In experiments on KTaO3 (Pm-3m), the volume is 12.69 Å³/atom (298 K, diffraction). When cubic potassium metatantalate is calculated with SCAN, the volume is 12.6 Å³ per atom.
When ordered CdS0.75Se0.25 in #38 (+3% uniaxial strain along [010]) is calculated with DFT (PBE), the computed band gap is 0.74 eV.
We ran BLYP on VMn2AlO6 in #146 (remark: not the ground state) and found that its net moment is 1.00 μB per atom.
We ran DFT (PBEsol) on Ti3CN2 in Cmmm and found that its energy of formation is -1.60 eV per atom.
When TiFe3B4 in Cmcm is calculated with DFT (PBE), the net moment is 0.15 μB per atom.
When layered perovskite Li2La2Ti3O10 (+0.75% biaxial strain in the (110) plane) is calculated with DFT (PBEsol), the volume is 11.5 Å³ per atom.
We ran AM05 on BaGa2As2 in P21/c (+1.2% biaxial strain in the (001) plane) and found that its computed smallest direct gap is 1.336 eV.
We ran RPBE+D3 on AlB3As4 in #215 and found that its hole mass (harmonic mean over directions) is 0.220 m_e.